Computed values

[r2SCAN] BaCu₂As₂ (P4/nmm), +1.2% shear strain between [001] and [100] (remark: without LO-TO splitting): highest optical phonon frequency at Γ = 188 cm⁻¹
[SevenNet-0 (machine-learned potential)] Ba₂IrNiO₆ (I4/mmm), on the lattice of Sr2IrNiO6 (remark: without LO-TO splitting): highest optical phonon frequency at Γ = 725 cm⁻¹
[PBEsol] Nb₂AsP (R3m) (remark: without LO-TO splitting): highest optical phonon frequency at Γ = 386 cm⁻¹
[PBEsol] LiZn₂ScSe₄ (I4̄2m), at 1.5 GPa (remark: without LO-TO splitting): highest optical phonon frequency at Γ = 383 cm⁻¹
[PBEsol] YLuBiO₂ (I4mm) (remark: without LO-TO splitting): highest optical phonon frequency at Γ = 550 cm⁻¹
[PBEsol] CoSb₃ (Im3̄), at 1 GPa (remark: without LO-TO splitting): highest optical phonon frequency at Γ = 281 cm⁻¹; vs measured: CoSb3 (Im-3) at ambient pressure: highest zone-centre phonon = 275 cm⁻¹ (infrared reflectivity)
[PBEsol] layered LiNbO₂ (remark: without LO-TO splitting): highest optical phonon frequency at Γ = 704 cm⁻¹
[r2SCAN] PbGe₂Si₂ (R3m), on the lattice of SnGe2Si2 (remark: without LO-TO splitting): highest optical phonon frequency at Γ = 395 cm⁻¹
[PET-MAD-S 1.6 (machine-learned potential)] Ba₆SnS₈ (Fm3̄m) (remark: without LO-TO splitting): highest optical phonon frequency at Γ = 246 cm⁻¹
[PBEsol] V₂Al₃ (C2/m), -1% uniaxial strain along [001] (remark: without LO-TO splitting): highest optical phonon frequency at Γ = 374 cm⁻¹
[r2SCAN] Ti₅Al₂ (C2/m), at 6 GPa (remark: without LO-TO splitting): highest optical phonon frequency at Γ = 351 cm⁻¹
[PET-OMAD-S (machine-learned potential)] MgSnPAs (I2₁2₁2₁) (remark: without LO-TO splitting): highest optical phonon frequency at Γ = 335 cm⁻¹
[PBEsol] CaMnF₆ (R3̄) (remark: without LO-TO splitting): highest optical phonon frequency at Γ = 627 cm⁻¹
[PBEsol] orthorhombic BaSi₂, -1.6% biaxial strain in the (010) plane (remark: without LO-TO splitting): highest optical phonon frequency at Γ = 490 cm⁻¹; vs measured: BaSi2 (orthorhombic, Pnma): highest zone-centre phonon = 486 cm⁻¹ (film, Raman microscopy)
[SevenNet-0 (machine-learned potential)] Cd₂Fe₃Si (R3̄m), +0.8% biaxial strain in the (0001) plane (remark: without LO-TO splitting): highest optical phonon frequency at Γ = 385 cm⁻¹
[r2SCAN] L12 VPd₃, +0.8% biaxial strain in the (111) plane (remark: not the ground state; without LO-TO splitting): highest optical phonon frequency at Γ = 209 cm⁻¹
[r2SCAN] Na2GeMoN4 (I-4), +1.6% uniaxial strain along [001] (remark: without LO-TO splitting): highest optical phonon frequency at Γ = 973 cm⁻¹
[PET-MAD-S 1.6 (machine-learned potential)] Mg₄CuGa (I422), +3% biaxial strain in the (100) plane (remark: without LO-TO splitting): highest optical phonon frequency at Γ = 268 cm⁻¹
[PBEsol] Ti₆Sc₂O (P3̄m1) (remark: without LO-TO splitting): highest optical phonon frequency at Γ = 480 cm⁻¹
[PBEsol] Sr₂InTaO₆ (Fm3̄m), on the lattice of Sr2FeTaO6 (remark: without LO-TO splitting): highest optical phonon frequency at Γ = 981 cm⁻¹
[r2SCAN] Ba₂IrZnO₆ (Fm3̄m), +1% biaxial strain in the (001) plane (remark: not the ground state; without LO-TO splitting): highest optical phonon frequency at Γ = 727 cm⁻¹
[PBEsol] Sc₃Ru₂Pt (Cmmm) (remark: without LO-TO splitting): highest optical phonon frequency at Γ = 281 cm⁻¹
[PET-OMat-S+D3(BJ) (machine-learned potential)] InGa₃Te₂Se₂ (R3m), +0.5% biaxial strain in the (0001) plane (remark: without LO-TO splitting): highest optical phonon frequency at Γ = 278 cm⁻¹
[PBEsol] cubic spinel Zn₂GeO₄ (remark: without LO-TO splitting): highest optical phonon frequency at Γ = 720 cm⁻¹; vs measured: Zn2GeO4 (R-3): highest zone-centre phonon = 802 cm⁻¹ (micro-Raman)